Simulation summary

crystal & symmetry & system & theory & remark & result & experiment \\
\hline
trigonal Al2LaO6Sc & P-3m1 & - & r2SCAN & - & V/N 11.8 A^3/atom & - \\
monoclinic Au2GeO3 & P21/m & - & PBEsol+D3(BJ) & - & D(E) averaged from about 0.4 eV below to about 0.4 eV above E_F 0.160 states/eV per atom & - \\
Mo & - & - & r2SCAN & - & calculated energy gap 0.00 eV & band gap 0 eV (a metal, no gap) \\
S2Sn & - & freestanding sheet & HSE06@PBE & - & calculated minimum direct band gap 2.708 eV & - \\
monoclinic Br4C & C2/c & at 8 GPa & PET-OMAD-S+D3(BJ) (machine-learned potential) & - & lowest zone-centre optic mode frequency (negative when imaginary) 20.01 cm-1 & - \\
trigonal P2YbZn2 & P-3m1 & - & r2SCAN & doubtful: the average over energy may be far from the value at the Fermi level itself, and can even change the other way & D(E) averaged from about 0.2 eV below to about 0.2 eV above E_F 1.392 states/eV per atom & - \\
monoclinic HfRe2S3Se2Te & Cm & -0.8% biaxial strain in the (001) plane & r2SCAN+rVV10 & - & m_h* (harmonic average over directions) 1.499 m0; E_strain 1.767 meV/atom; average of the two in-plane principal stresses (tension taken as positive) -1.654 GPa & - \\
tetragonal CoLaZn6 & P4/mmm & - & r2SCAN & not the ground state & compression modulus 77 GPa & - \\
rhombohedral CuPd2Sn4 & R-3m & - & HSE06 & - & compression modulus 89 GPa & - \\
orthorhombic Al3Au2HfPtZr2 & Amm2 & - & OFR2 & - & D(E) averaged from about 0.2 eV below to about 0.2 eV above E_F 0.361 states/eV per atom & - \\
trigonal Ag2Co2In3Sb3 & P3m1 & at 2 GPa & r2SCAN & - & a-axis length 4.173 Å; c lattice constant 13.77 Å; calculated density 8.346 g/cm^3; mean nearest-neighbour (NN) spacing 2.651 Å; min. Ag–1NN distance 2.657 Å; d_max from Ag to its first coordination shell 3.305 Å & - \\
RbKPb2P2 & P3m1 & - & PET-MAD-S 1.6 (machine-learned potential) & - & V/N 32.2 A^3/atom & - \\
trigonal Sb2Sc3Te & P-3m1 & - & PBEsol & - & compression modulus 70 GPa & - \\
cubic In4P3SbSn4 & P-43m & - & BEEF-vdW & - & formation energy per atom 0.32 eV/atom & - \\
TiNi2Al5 & I4/mmm & - & SG4 & - & stiffness matrix element C33 223.4 GPa; stiffness matrix element C44 104.1 GPa; ν_H 0.221; polycrystalline longitudinal sound velocity 7.447 km s⁻¹; v_t (polycrystal) 4.455 km s⁻¹; Debye temperature from elastic constants 614.2 K & - \\
monoclinic SeTe5Y4 & C2/m & on the lattice of Y4STe5 & r2SCAN & - & compression modulus 38 GPa & - \\
tetragonal O4Sr2Ta & I4/mmm & +1.5% uniaxial strain along [100] & PET-MAD-S 1.6 (machine-learned potential) & - & E_strain 2.286 meV/atom; axial stress under uniaxial loading (tensile positive) 3.343 GPa & - \\
orthorhombic CoNiPtSi3 & Pmm2 & - & optB88-vdW & doubtful: it includes the strain energy of another functional's geometry & formation energy per atom -0.27 eV/atom & - \\
stannite-type Cu2Se4SnZn & - & - & PET-OMat-S (machine-learned potential) & - & V/N 23.9 A^3/atom & volume 22.93 Å³/atom (diffraction) \\
cubic Ga12Ti & Im-3 & - & PBEsol & - & V/N 17.0 A^3/atom & - \\
trigonal H6NiPdRb2 & P-3m1 & - & MACE-MPA-0 (machine-learned potential) & without LO-TO splitting & highest-frequency Γ mode without LO–TO splitting 1392 cm-1 & - \\
rhombohedral Ag2La4MgZn & R-3m & +0.5% uniaxial strain along [0001] & r2SCAN+D3(BJ)-ATM & - & V/N 27.9 A^3/atom & - \\
orthorhombic AlAs2Ga & Pmm2 & - & PBEsol & - & formation energy per atom -0.37 eV/atom & - \\
hexagonal Ga2SeTe & P63mc & +1.6% biaxial strain in the (0001) plane & r2SCAN+D3(BJ) & - & strain component in the direction normal to (0001) -0.951 % & - \\